DFT results

When Ru2V (Immm) (-1.6% biaxial strain parallel to (100)) is calculated with DFT-r2SCAN, the average volume per atom is 13.3 Å³/atom. We ran DFT-PBEsol on Pb3S5SeSn3 (Cm) (-0.75% biaxial strain parallel to (100)) and found that its average volume per atom is 25.4 Å³/atom. When ordered RuAl0.75Ga0.25 (Im-3m) is calculated with PET-OMAD-S (machine-learned potential), the average volume per atom is 13.2 Å³/atom. We ran optPBE-vdW on GeNiSn (F-43m) and found that its average volume per atom is 18.7 Å³/atom. When HgTa2O6 (Imm2) is calculated with DFT-r2SCAN, the average volume per atom is 13.1 Å³/atom. We ran optB88-vdW on GeInTe2 (R-3m) and found that its average volume per atom is 29.3 Å³/atom. We ran DFT-r2SCAN on AuGeAs2 (C2/m) (at 20 GPa) and found that its average volume per atom is 16.9 Å³/atom. When Mg4PbSeTe4 (I4/mmm) (under 4 GPa) is calculated with DFT-PBEsol, the average volume per atom is 24.6 Å³/atom. We ran HISS on L21 AlCu2Ti and found that its average volume per atom is 13.4 Å³/atom. As measured, it has a volume of 13.66 Å³/atom (diffraction). We ran mBEEF on Cu6SnSb (Fm-3m) and found that its average volume per atom is 14.1 Å³/atom. We ran DFT-r2SCAN on Co4GaSn3 (Pmmm) and found that its average volume per atom is 14.4 Å³/atom. We ran optPBE-vdW on LiRuSbTi (F-43m) and found that its average volume per atom is 15.6 Å³/atom.